Task: estimate the PBE result for a 2D form of SnS₂ (remark: without LO-TO splitting).
Answer: top optical phonon 345 cm-1

Task: estimate the SevenNet-l3i5 (machine-learned potential) result for HfVNi₂ [P4/mmm].
Answer: energy of formation -0.27 eV/atom

Q: What does PBEsol give for MoCoNi [I4mm] (remark: doubtful)?
A: The net moment is 0.33 μB/atom.

Q: What does PW91 give for NaTaSO2 [P4/mmm] (-1% biaxial strain in the (110) plane)?
A: The calculated smallest direct gap is 1.259 eV.

Task: estimate the PET-OMat-S (machine-learned potential) result for NiCuAl [F-43m] (on the lattice of PtCuAl) (remark: without LO-TO splitting).
Answer: top optical phonon 211 cm-1

Task: estimate the r2SCAN+rVV10 result for MgZn₂O₃ [P3̄m1] (remark: doubtful: it includes the strain energy of another functional's geometry).
Answer: energy relative to the P2/m order 1.527 meV/atom

Task: estimate the PBE result for LaMnAl₄ [Pmma].
Answer: largest spin moment on one atom 1.730 μB

Q: What does PBE+SOC give for In2BAs3 [P3m1] (on the lattice of Ga2BAs3)?
A: The density of states within about 0.2 eV of the Fermi level is 0.073 states/eV per atom.

Task: estimate the PBE result for Ti₂Nb₃N₅ [R3̄m] (at 20 GPa).
Answer: density of states within about 0.2 eV of the Fermi level 0.434 states/eV per atom

Task: estimate the CHGNet 0.3.0 (machine-learned potential) result for WGe2 [I4/mmm] (+0.5% biaxial strain in the (100) plane) (remark: without LO-TO splitting).
Answer: top optical phonon 192 cm-1

Q: What does PET-OMat-S (machine-learned potential) give for Sn₂LiAg₃H₄ [C2] (remark: without LO-TO splitting)?
A: The top optical phonon is 1449 cm-1.

Q: What does PBEsol give for Cs₄SnS₄ [P4̄3m] (+1.2% biaxial strain in the (001) plane)?
A: The energy relative to the unstrained cell is 0.828 meV/atom and the mean in-plane stress, positive in tension is 0.322 GPa.

Task: estimate the PBE+D3(BJ) result for δ1-MoN.
Answer: energy of formation -0.43 eV/atom
Experiment gives MoN (phase not stated) a formation enthalpy of -70 kJ/mol, or -0.363 eV/atom.

Q: What does rigid-ion Morse (force field) give for alpha-cristobalite SiO₂?
A: The bulk modulus is 17 GPa.
Experiment gives SiO2 (P41212) a bulk modulus of 11.5 GPa (single crystal, X-ray diffraction under pressure).

Q: What does LDA give for InBN₂ [P6̄m2]?
A: The volume is 13.7 Å³/atom.

Task: estimate the PBE result for ZrWN2 [P-6] (-1% biaxial strain in the (0001) plane).
Answer: volume 11.7 Å³/atom

Q: What does LAK give for NiB [P6₃/mmc]?
A: The volume is 8.7 Å³/atom.
When NiB (Cmcm) is measured, the volume is 8.02 Å³/atom (diffraction).

Task: estimate the PBE result for a 2D form of Pt₄Tl₂Bi₃Cl₃ (remark: doubtful).
Answer: electron affinity 3.69 eV

Q: What does r2SCAN give for hexagonal K₃Sb?
A: The calculated band gap is 0.80 eV.
When it is measured, the band gap is 1.1 eV (hexagonal, Na3As type, n-type).

Task: estimate the PBE result for EuCo₂Si₂ [I4/mmm] (-3% biaxial strain in the (001) plane, other dimensions held).
Answer: net moment 1.36 μB/atom

Task: estimate the LDA result for Janus SnSSe (+1% biaxial strain in the (0001) plane, other dimensions held).
Answer: hole mass (harmonic mean over directions) 0.597 m_e

Task: estimate the PW91 result for BiFe2SbO6 [Cm] (-2% biaxial strain in the (100) plane).
Answer: largest spin moment on one atom 3.820 μB

Task: estimate the PBE result for Ba₂ZrSnO₆ [P4/mmm] (at 6 GPa).
Answer: lowest optical phonon at the zone centre (negative if imaginary) 90.89 cm⁻¹ and mean electronic relative permittivity 4.640

Q: What does PBE+U give for PbTi₂SnO₆ [P4/mmm] (at 1.5 GPa)?
A: The hole mass (harmonic mean over directions) is 0.398 m_e.